Simulation summary

1. NbSi7C8 (Cm, no. 8): DFT (PBEsol) E_form -0.10 eV atom⁻¹
2. CaAg (Cmcm, no. 63): PET-MAD-S 1.6 (machine-learned potential) E_form -0.31 eV atom⁻¹; vs observed: formation enthalpy = -56 kJ/mol, or -0.2902 eV/atom (alpha-TlI type, solution calorimetry)
3. HfNbCSi (R3m): rSCAN average DOS within approximately ±0.2 eV of the Fermi level 0.682 states/eV per atom, average band velocity magnitude at E_F 3.530 10⁵ m/s
4. CsCl-type LiPb: PET-OMat-S (machine-learned potential) volume 22.7 Å^3/atom; vs observed: volume = 21.84 Å³/atom (diffraction)
5. PbSO4, sheet, on the lattice of SnSO4: HSE06@PBE electron affinity 3.35 eV
6. Li5PS4Cl2 (Amm2, no. 38), +0.75% axial strain in the [010] direction: DFT (PBE) calculated energy band gap 2.70 eV
7. PtAgRh3 (R3m): PET-OMAD-S (machine-learned potential) (remark: without LO-TO splitting) maximum zone-center phonon frequency (no LO-TO splitting) 233 cm-1
8. CuNbO3 (C2/m, no. 12): SevenNet-0 (machine-learned potential) structural energy difference relative to the R-3c form -18.92 meV atom⁻¹
9. W3MoSe8 (P-6m2), +2% uniaxial strain along [11-20]: rev-vdW-DF2 volume 20.8 Å^3/atom
10. CrNbO4 (chromium niobate) (Cmmm, no. 65): MACE-MPA-0 (machine-learned potential) Voigt–Reuss–Hill shear modulus 90.37 GPa, Young's modulus (Voigt–Reuss–Hill average) 237.2 GPa, Poisson's ratio from the Hill-averaged bulk and shear moduli 0.312, isotropic aggregate V_P 8.057 km s⁻¹, transverse wave speed c_T in a polycrystalline solid 4.211 km s⁻¹, Debye characteristic temperature from elastic data 624.2 K; vs observed: CrNbO4 (alloy, P42/mnm): shear modulus = 100 GPa, Young's modulus = 253 GPa
11. Na2LiS3 (Amm2), +1% biaxial strain in the (001) plane: SevenNet-l3i5 (machine-learned potential) strain energy 0.638 meV atom⁻¹, mean in-plane stress σ_∥ (positive = tensile) 0.476 GPa
12. roquesite (copper indium sulfide), +0.75% axial strain in the [110] direction: DFT (PBEsol) strain energy 0.203 meV atom⁻¹, uniaxial stress σ (positive in tension) 0.534 GPa
13. InGaAl2P4 (R3m, no. 160), ε_biax = -3% in the (0001) plane, all other strains zero: PET-OMAD-S (machine-learned potential) lowest zone-center optical phonon frequency (negative if imaginary) 44.36 cm-1
14. Mg2CdZnO4 (P4/mmm), +1.5% biaxial strain in the (001) plane: SevenNet-l3i5 (machine-learned potential) (remark: without LO-TO splitting) maximum zone-center phonon frequency (no LO-TO splitting) 555 cm-1
15. WMoS4, sheet, +2.25% biaxial strain in its plane: DFT (PBE) electron affinity 4.49 eV
16. YF3 (yttrium fluoride) (Pm-3m, no. 221), R32 phase prior to relaxation: DFT (PBEsol) structural energy difference relative to the Pm-3m form 0.00 meV atom⁻¹
17. AgScF4 (P4/mmm, no. 123): GW (G0W0@LDA) calculated minimum direct energy gap 5.324 eV
18. TiSiC2 (P3m1, no. 156): PET-OMat-S (machine-learned potential) second-order elastic constant C44 48.35 GPa, Poisson's ratio from the Hill-averaged bulk and shear moduli 0.302, isotropic aggregate V_P 8.970 km s⁻¹, transverse wave speed c_T in a polycrystalline solid 4.780 km s⁻¹, Debye characteristic temperature from elastic data 697.2 K
19. InSe (indium monoselenide) (Pnnm, no. 58): DFT (PBEsol) volume 25.5 Å^3/atom
20. rock-salt LiCl (Fm-3m): SCAN calculated minimum direct energy gap 7.594 eV; vs observed: band gap = 9.5 eV (approximate, exciton absorption not clearly separated, optical absorption)
21. Ba2BiNbO6 (Amm2, no. 38): MACE-MPA-0 (machine-learned potential) lowest zone-center optical phonon frequency (negative if imaginary) 20.52 cm-1
22. double perovskite Ba2CaTeO6, at a pressure of 3 GPa: PBE0@PBE calculated energy band gap 6.07 eV
23. Hf2NbTiO8 (I-42m, no. 121): DFT (PBEsol) largest local spin magnetic moment μ_spin 0.485 μB
24. InF3 (R-3c), at 15 GPa: AM05 calculated energy band gap 4.35 eV; vs observed: InF3 (R-3c) at ambient pressure: band gap = 8.2 eV